Computed values

hcp Re (No. 194), P = 2.5 GPa by PET-MAD-S 1.6 (machine-learned potential) → mean atomic volume 14.6 Å3/atom [measured: Re (P63/mmc) at ambient pressure: volume 14.71 Å³/atom (diffraction)]
ordered Ge0.25Si0.75 (No. 160), (0001) in-plane biaxial strain of +2% by GGA-PBEsol → calculated band gap E_g 0.34 eV
H (Cmmm), +2.25% shear strain between [010] and [100] by r2SCAN+D3(BJ) → E_strain 0.034 meV atom⁻¹, τ 0.030 GPa
ordered Mg0.5Zn0.5Cl2 (No. 10) by LDA → calculated lowest direct bandgap 4.157 eV
cesium lead fluoride (CsPbF3) (No. 38) by GGA-PBEsol (remark: doubtful: it includes the strain energy of another functional's geometry) → formation energy from the elements -2.51 eV atom⁻¹
AuCuIn4 intermetallic (No. 97) by GGA-PBEsol → mean atomic volume 20.4 Å3/atom
HfGeO4 (No. 65) by WC → calculated lowest direct bandgap 1.391 eV
Sc2Ag2TeSe3 (No. 42) by GGA-PBEsol → hole eff. mass (directional harmonic avg.) 0.756 mₑ, G_VRH 6.20 GPa, aggregate Young's modulus Y (VRH) 17.88 GPa, ν (Hill average) 0.443, speed of sound (longitudinal, polycrystalline) 3.487 km/s
sodium lithium tantalum oxide (NaLiTa2O6) (No. 155) by MACE-MPA-0 (machine-learned potential) (remark: without LO-TO splitting) → highest-frequency Γ mode without LO–TO splitting 919 cm^-1
CaTaO3 (Pm-3m), +0.75% uniaxial strain along [110] by SevenNet-l3i5 (machine-learned potential) → mean atomic volume 13.0 Å3/atom
In4TeSe2S (No. 156) by PBE0 → calculated band gap E_g 1.54 eV
Ge3N4 (I-43d), at 6 GPa by GGA-PBEsol → lattice parameter a 6.739 angstrom, density 5.945 g/cm^3, average nearest-neighbor distance 1.833 angstrom, shortest Ge–neighbor distance in the first coordination shell 1.833 angstrom, maximum first-shell bond length around germanium 1.833 angstrom, relative volume change -2.998 % [measured: Ge3N4 (phase not stated) at ambient pressure: density 5.25 g/cm³ (300 K)]
ordered Hf0.25Ti0.75O2 (No. 10), (001) in-plane biaxial strain of -0.5% by GGA-PBEsol → mean atomic volume 10.8 Å3/atom
niobium oxide (Nb2O5) (No. 59), +2.25% biaxial strain in (010), no Poisson relaxation by LDA → calculated band gap E_g 2.10 eV [measured: unstrained Nb2O5 (amorphous): band gap 3.4 eV]
Fe2Pt3AuNi2 intermetallic (No. 25) by EAM (force field) (remark: without LO-TO splitting) → highest-frequency Γ mode without LO–TO splitting 239 cm^-1
calcium titanium tin oxide (Ca2TiSnO6) (No. 123) by GGA-PBEsol → c33 330.4 GPa, c44 80.63 GPa